| Formula | Space group | System | Functional | Bulk elastic modulus [GPa] | experimental value |
|---|---|---|---|---|---|
| In3Ga2AlAs6 | C222 | - | PET-OMAD-S (machine-learned potential) | 59 | - |
| cubic Al3Ag | Pm-3m | in the CuAl3 lattice | PET-MAD-S 1.6 (machine-learned potential) | 157 | - |
| trigonal Ga8Te2Se5S | P3m1 | - | PET-MAD-S 1.6+D3(BJ) (machine-learned potential) | 32 | - |
| cubic TaP | Fm-3m | - | optB88-vdW | 181 | TaP (I41md): bulk modulus = 225 GPa (synchrotron XRD in a diamond anvil cell) |
| wurtzite HgTe | - | - | PBE+D3 | 39 | HgTe (zincblende, F-43m): bulk modulus = 43 GPa |
| CsCl-type RuSi | - | - | DFT (LDA) | 290 | - |
| cubic BaCl2 | - | - | DFT (PBEsol) | 34 | BaCl2 (Pnma): bulk modulus = 47.2 GPa |
| rhombohedral Ge5Si9 | R3m | - | MACE-MPA-0 (machine-learned potential) | 81 | - |
| tetragonal Sn3Si2C | I-4m2 | - | SevenNet-l3i5 (machine-learned potential) | 63 | - |
| trigonal NaCs2I3 | P-3m1 | - | DFT (PBE) | 10 | - |
| ZrMo3N4 | Cmmm | - | PET-OMat-S (machine-learned potential) | 290 | - |
| tetragonal NiCoTaSi2 | I-4m2 | - | PET-OMat-S (machine-learned potential) | 199 | - |
| α-PbO2-type ZnF2 | - | - | r²SCAN+D4 | 112 | ZnF2 (P42/mnm): bulk modulus = 105 GPa |
| CdZn2In2O6 | R3m | - | SevenNet-0 (machine-learned potential) | 127 | - |
| CoIrAl5 | Cm | - | MACE-MPA-0 (machine-learned potential) | 119 | - |
| C1b PtMnSb | - | - | DFT (r2SCAN) | 118 | - |
| orthorhombic HfSnO4 | Cmmm | - | DFT (PBE) | 191 | - |
| MgSiCSe | R3m | - | MACE-MPA-0 (machine-learned potential) | 48 | - |
| monoclinic Pd2GeSi | P21/m | - | SevenNet-0 (machine-learned potential) | 118 | - |
| hexagonal GaTi6BSb | P-6 | - | SevenNet-0 (machine-learned potential) | 135 | - |
| tetragonal InSi2NbO8 | I-4m2 | - | PET-MAD-S 1.6 (machine-learned potential) | 224 | - |
| rhombohedral B2Al3As3Sb2 | R3m | - | MACE-MPA-0 (machine-learned potential) | 78 | - |
| cubic Co4NbTi | F-43m | - | MACE-MPA-0 (machine-learned potential) | 203 | - |
| hexagonal Co6NbGe6 | P6/mmm | - | MACE-MPA-0 (machine-learned potential) | 176 | - |
| orthorhombic Ni4PtSi10 | Immm | - | PET-OMat-S (machine-learned potential) | 150 | - |
| orthorhombic YRbOTe | Pmm2 | - | MACE-MPA-0 (machine-learned potential) | 26 | - |
| tetragonal NbP | I41md | - | MACE-MPA-0 (machine-learned potential) | 202 | bulk modulus = 207 GPa (synchrotron XRD in a diamond anvil cell) |
| wurtzite CdSe | P63mc | - | DFT (r2SCAN) | 51 | bulk modulus = 53.2 GPa (ultrasonics) |
| rhombohedral Al2In2PSb3 | R3m | - | PET-OMAD-S (machine-learned potential) | 50 | - |
| half-Heusler NiTiGe | - | - | DFT (LDA) | 167 | - |
| Bi2FeGaO6 | R3 | - | MACE-MPA-0 (machine-learned potential) | 98 | - |
| La | Fm-3m | at 8 GPa | PBEsol+D3(BJ) | 56 | La (P63/mmc) at ambient pressure: bulk modulus = 24.3 GPa (298 K, isothermal) |